Within r²SCANh, calcite-type ScBO₃ is found to have a computed band-gap energy of 5.87 eV.

Ga2Te3 in Cc was studied in HSE06 hybrid DFT, where its computed minimum direct band gap equals 1.51 eV and its computed band gap including spin-orbit coupling equals 1.14 eV. As measured, Ga2Te3 (sphalerite type, F-43m) has a band gap of 1.1 eV.

Within r2SCAN meta-GGA, the (110) surface of PrZnGa3 in I-4m2 is found to have a work function Φ of 3.92 eV.

BiAsTeSe₂ in No. 160 was studied in r2SCAN meta-GGA (remark: the doped crystal may be unstable), where its r2SCAN λ_ep at 0.05 e⁻/atom doping equals 1.21, its logarithmic moment ω_log of the r2SCAN Eliashberg spectral function at a doping level of 0.05 e⁻/atom equals 8.5 meV, its superconducting critical temperature T_c at an electron doping of 0.05 per atom (anisotropic theory, r2SCAN) equals 10.3 K and its superconducting critical temperature T_c with 0.05 added electrons per atom in r2SCAN equals 9.9 K.

Ra₅Ta₄O₁₅ in No. 164 was studied in r2SCAN meta-GGA, where its density equals 9.61 g/cm^3, its ΔE vs. competing phases equals -37 meV/atom and its cohesive energy equals 6.63 eV atom⁻¹.

Within r²SCAN+U, CaCu₂O₃ in No. 59 is found to have a largest site-resolved magnetic moment of 0.60 μB, a μ_0M_s of 0.00 T and an E(lowest non-FM order) − E(FM) of -121 meV per magnetic atom. As measured, it has an ordered moment of 0.2 μB (orthorhombic pseudo-ladder, single crystal, for Cu, neutron diffraction).

Within Boltzmann equation in r²SCAN, ν-DyBO₃ in No. 2 is found to have a proportion of κ_L due to wave-like phonon tunnelling at 300 K (Boltzmann equation, r2SCAN) of 12.00 %, a highest-to-lowest directional ratio of lattice thermal conductivity κ_l at 300 K obtained by solving the BTE with r2SCAN force constants of 1.85, a lowest directional κ_L at 300 K (r2SCAN, phonon BTE) of 2.26 W/(m K), a ⟨Γ/ω⟩ (phonon BTE, r2SCAN, 300 K) of 2.60 % and a κ_l,avg at T = 300 K (r²SCAN) of 3.2 W/(m K).

Within r²SCAN+rVV10, MgBi₂ in No. 227 is found to have a computed band-gap energy of 0.00 eV.

Within r²SCAN+U, CaV4O10 in Pmm2 is found to have a heat of formation of -2.56 eV atom⁻¹.

Mn2InCr3Se8 in R-3m was studied in HSE06 hybrid DFT, where its computed minimum direct band gap equals 1.49 eV.

Within r2SCAN meta-GGA, Li₃MoO₄ in No. 2 is found to have a density of 4.18 g/cm^3, a ΔE vs. competing phases of 21 meV/atom and a cohesive energy of 4.97 eV atom⁻¹.

Within r²SCAN+U, CaTa₄VO₁₂ in No. 1 is found to have a phonon mean free path at 50% cumulative lattice thermal conductivity at 300 K (BTE, r2SCAN+U) of 20.4 nm and a four-phonon contribution to the total scattering rate of heat-carrying phonons at 300 K (BTE, r2SCAN+U) of 11.5 %.